Calculated properties

formula & symmetry & system & theory & calculated minimum direct band gap [eV] & experimental value \\
\hline
hexagonal diamond Si & - & +3% equibiaxial strain in (0001) & HSE06@PBE & 1.111 & unstrained Si (Fd-3m): smallest direct gap = 3.4 eV (298 K, at Γ) \\
zinc-blende AlAs & F-43m & - & HSE06@PBE & 2.781 & smallest direct gap = 3.0 eV (approximate) \\
ordered Cd$_{0.25}$Zn$_{0.75}$O & Cm, monoclinic & - & HSE06@PBE & 1.944 & Cd0.25Zn0.75O (alloy, P63mc): band gap = 2.46 eV (film, near-band-edge luminescence) \\
ZrPtGe & F-43m & -1% uniaxial strain along [110] & HSE06@PBE & 2.309 & - \\
ceria (CeO2) & Fm-3m & -1.5% biaxial strain in the (001) plane & WC & 2.079 & unstrained CeO2 (fluorite, Fm-3m): smallest direct gap = 3.37 eV (powder, diffuse reflectance) \\
half-Heusler TiCoSb & - & - & B3LYP & 2.982 & - \\
CdCl$_{2}$ & R$\bar{3}$m, rhombohedral & +2.4% strain along [11$\bar{2}$0], no Poisson relaxation & HSE06@PBE & 4.805 & unstrained CdCl2 (R-3m): band gap = 6.4 eV (single crystal, near-normal-incidence reflectance) \\
rock-salt SrS & Fm-3m & at 2 GPa & GGA-PBEsol & 2.678 & SrS (NaCl type, Fm-3m) at ambient pressure: smallest direct gap = 4.83 eV (single crystal, 2 K, direct gap at X point) \\